Crystal & Symmetry & Case & Functional & Remark & Result & measured \\
\hline
monoclinic Ga2Se3 & - & +2% axial strain in the [001] direction & DFT-PBEsol & - & hole effective mass m_h* harmonically averaged over directions 0.289 m_0; E(ε) − E(0) 1.922 meV/atom; uniaxial stress (tension positive) 1.370 GPa & - \\
HgPb2ZnSeTe3 & Pmm2 & - & DFT-PBEsol & without LO-TO splitting & highest-frequency Γ mode without LO–TO splitting 163 1/cm & - \\
Sr2Ag2NiO2Se2 & I4/mmm & - & MACE-MPA-0 (machine-learned potential) & - & bulk modulus B 42 GPa & - \\
Cd4Zn2S3Te3 & P3m1 & - & r2SCANh & - & cell volume per atom 27.8 Å^3/atom & - \\
chalcopyrite MgSiAs2 & - & strained +1.5% in shear between [100] and [001] & DFT-HSE06 & - & computed minimum direct energy gap 1.828 eV; median optical transition energy 5.074 eV; E(ε) − E(0) 0.773 meV/atom; shear stress τ 0.709 GPa & unstrained MgSiAs2 (I-42d): optical gap 1.83 eV (at an unstated temperature) \\
CoCr2TiSe6 & R3 & - & DFT-r2SCAN & - & density ρ 5.837 g cm⁻³; average nearest-neighbour interatomic distance 2.469 Å; length of lattice vector a 6.281 Å; length of lattice vector c 17.10 Å; mean distance between the cobalt site and the 6 closest atoms 2.448 Å & - \\
Sc2Ag2Cu2MgIn & P-4m2 & using the Sc2Ag2Cu2InGa cell parameters & r2SCAN+SOC & - & electronic DOS in a window of about ±0.2 eV centered on the Fermi energy 0.492 states/eV per atom & - \\
Hf4Co2Cu & R-3m & -2.4% uniaxial strain along [0001] & DFT-r2SCAN & - & electronic DOS in a window of about ±0.2 eV centered on the Fermi energy 0.902 states/eV per atom; E(ε) − E(0) 3.555 meV/atom; uniaxial stress (tension positive) -2.888 GPa & - \\
Y3FeAl5 & P-62m & - & DFT-PBEsol & not the ground state & density ρ 4.290 g cm⁻³; average nearest-neighbour interatomic distance 2.719 Å; length of lattice vector a 6.910 Å; length of lattice vector c 4.282 Å; average Al-site bond length (first coordination sphere) 2.962 Å & - \\
Na5H4F & R-3m & +0.5% biaxial strain parallel to (0001) & DFT-HSE06 & - & cell volume per atom 13.7 Å^3/atom & - \\
SrY2S3 & Immm & - & DFT-r2SCAN & - & cell volume per atom 22.8 Å^3/atom & - \\
Pb2Cd2HgSe5 & Cm & - & DFT-r2SCAN & - & electron band mass 0.30 m_0 & - \\